DFT results

[PET-MAD-S 1.6 (machine-learned potential)] KTiPBr2 [P-6m2, no. 187]: elastic constant C44 = 23.77 GPa, ν_H = 0.359
[rigid-ion Morse (force field)] Sr2ZrTiO6 [Pmm2] (remark: doubtful): V/N = 13.3 A^3/atom
[MACE-MPA-0 (machine-learned potential)] 4H-ZnS, relaxed from P63mc polymorph 2: E − E(P63mc, form 1) = 1.83 meV per atom
[AM05] ZrTiO4 [I-4m2, no. 119]: theoretical bandgap = 2.24 eV [experiment: ZrTiO4 (alloy, Pbcn): band gap 3.65 eV (diffuse reflectance at room temperature)]
[PET-OMat-S (machine-learned potential)] CaF2-type CoSi2 (remark: without LO-TO splitting): highest phonon wavenumber at q = 0 (without LO–TO splitting) = 342 cm^-1
[SevenNet-0 (machine-learned potential)] Cu2Br3I [P-6m2, no. 187]: formation energy per atom = -0.27 eV/atom
[HSEsol] ZrSiO4 [P2, no. 3], constrained to the TiSiO4 lattice: theoretical bandgap = 6.52 eV [experiment: unstrained ZrSiO4 (body-centred tetragonal, I41/amd): band gap 6.5 eV (approximate)]
[WC] Nb [Im-3m]: D(E) averaged from about 0.2 eV below to about 0.2 eV above E_F = 1.486 states/eV per atom, average band velocity magnitude at E_F = 5.696 10⁵ m/s
[LAK] Li2GeTeO6 [R3, no. 146], under biaxial strain of +2% in the (0001) plane, other dimensions fixed: reciprocal of the direction-averaged inverse hole effective mass = 2.421 m0, E_strain = 7.785 meV per atom, average in-plane normal stress (+ tensile, − compressive) = 6.789 GPa
[WC] HfZrO4 [Cmmm], +1.6% uniaxial strain along [001], other dimensions held: theoretical smallest direct gap = 3.614 eV
[DFT (PBE)] SnGeSi2O8 [C2, no. 5], under uniaxial strain of -2% in the [100] direction: theoretical bandgap = 3.33 eV
[PET-OMAD-S (machine-learned potential)] AlBNSb [R3m, no. 160]: V/N = 14.4 A^3/atom
[DFT (PBEsol)] CdZnSSe [R3m], +0.5% biaxial strain in the (0001) plane: E_strain = 0.364 meV per atom, average in-plane normal stress (+ tensile, − compressive) = 0.499 GPa
[DFT (PBEsol)] ScAlN2 [P3m1], at 5 GPa: lattice constant a = 3.318 Å, lattice constant c = 4.972 Å, D_calc = 3.502 g/cc, avg. NN distance r_NN = 1.923 Å, shortest bond length from Sc to its first coordination sphere = 1.993 Å, longest Sc–X distance (X = first-shell neighbor) = 2.127 Å
[mBJ] grattarolaite (Fe3PO7), under biaxial strain of +2.4% in the (0001) plane, other dimensions fixed (remark: not the ground state): magnetic moment per atom = 1.36 μ_B/atom
[DFT-LDA] vacancy-ordered double perovskite K2PtBr6 [Fm-3m, no. 225] (remark: doubtful): static relative permittivity = 10.1